We ran rev-vdW-DF2 on Ga4Al3As7 (C2, no. 5) (C2 order with 48% unlike pairs) and found that its calculated smallest direct gap is 0.894 eV. When Ta2WVTe8 (P3m1, no. 156) (+0.8% biaxial strain in the (0001) plane) is calculated with r²SCAN+rVV10 (remark: doubtful: the cells may be in different spin or electronic states, so their differences needn't come from the stated change), the density of states within about 0.4 eV of the Fermi level is 0.367 states/eV per atom, the spin polarisation near the Fermi level is 10.50 % and the energy relative to the unstrained cell is -3.931 meV/atom. We ran MACE-MPA-0 (machine-learned potential) on MgAu8 (I4/mmm, no. 139) and found that its lowest optical phonon at the zone centre (negative if imaginary) is 53.04 cm⁻¹. When C10H6In2F4N4 (C2/m, no. 12) is calculated with rVV10, the volume is 12.4 Å³/atom. We ran HSE06 on Sb4SeS2 (R-3m, no. 166) (remark: doubtful: it includes the strain energy of another functional's geometry) and found that its formation energy is -0.10 eV/atom. When TaAu (Cmme, no. 67) is calculated with HSE06, the density of states within about 0.2 eV of the Fermi level is 0.530 states/eV per atom and the mean Fermi velocity is 6.518 10⁵ m/s. We ran r²SCAN+D3(BJ) on C4H10N12O8 (C2/c, no. 15) (at 1.5 GPa) and found that its volume is 9.1 Å³/atom. In the lab, C4H10N12O8 (C2/c) at ambient pressure shows a volume of 10.27 Å³/atom (296 K, diffraction). When In2STe2 (Imm2, no. 44) is calculated with HSE06, the formation energy is -0.48 eV/atom. We ran PBEsol on MgHgSi2As4 (Fmm2) and found that its energy relative to the I-4 order is 82.03 meV/atom. We ran PET-OMat-S (machine-learned potential) on tungsten disilicide (Pnma, no. 62) (+0.8% biaxial strain in the (001) plane) and found that its energy relative to the unstrained cell is 2.270 meV/atom and its mean in-plane stress, positive in tension is 3.111 GPa. We ran LDA on NiRhPdGa (F-43m) (+1% biaxial strain in the (001) plane) and found that its density of states within about 0.2 eV of the Fermi level is 1.201 states/eV per atom, its mean Fermi velocity is 1.637 10⁵ m/s, its spin polarisation near the Fermi level is -48.62 %, its largest spin moment on one atom is 0.453 μB, its energy relative to the unstrained cell is 0.822 meV/atom and its mean in-plane stress, positive in tension is 1.131 GPa. When LiYPo2 (R-3m) is calculated with r²SCANh, the volume is 30.8 Å³/atom.